Computed values

When Zr2RuGe2 (space group P4/mbm) is calculated with HSE12, the calculated band gap is 0.00 eV.
We ran DFT-PBEsol on orthorhombic Mn$_2$B (space group Fddd, #70) (+3% isotropic strain within the (100) plane) and found that its volume is 8.9 Å³/atom. In experiments on unstrained Mn2B (I4/mcm), the volume is 9.29 Å³/atom (diffraction).
We ran PET-OMat-S (machine-learned potential) on Mn2Co5Pt (space group P4mm) and found that its shear modulus (Hill average) is 66.91 GPa, its Young's modulus (Hill average) is 176.6 GPa, its elastic constant C11 is 225.2 GPa, its elastic constant C12 is 106.9 GPa, its elastic constant C13 is 151.7 GPa and its elastic constant C33 is 199.0 GPa.
We ran rVV10 on GeH3Cl (space group Cmc21) (-2% biaxial strain in the (001) plane) (remark: doubtful) and found that its hole mass (harmonic mean over directions) is 1.354 m_e.
We ran DFT-HSE06 on MnH12TeO9 (space group R3, No. 146) (at 3 gigapascals) (remark: doubtful: two programs disagree under PBEsol) and found that its lattice constant c is 8.584 Å and its mean distance from the Mn site to its 6 nearest neighbours is 2.173 Å.
We ran PBEsol+DMFT on monoclinic Sr$_2$CoGa$_2$O$_6$ (space group C2/m, #12) and found that its largest lasting moment of a d shell in the paramagnet is 2.868 μB and its largest instantaneous moment of a d shell is 2.894 μB.
We ran MACE-MPA-0 (machine-learned potential) on tetragonal La$_2$RhGa$_4$Ge$_2$ (space group I4/mmm, #139) (remark: without LO-TO splitting) and found that its top optical phonon is 218 cm-1.
When tetragonal NiTa$_2$O$_6$ (space group P$\bar{4}$2$_1$m, #113) is calculated with DFT-PBEsol (remark: doubtful), the hole mass (harmonic mean over directions) is 6.075 m_e.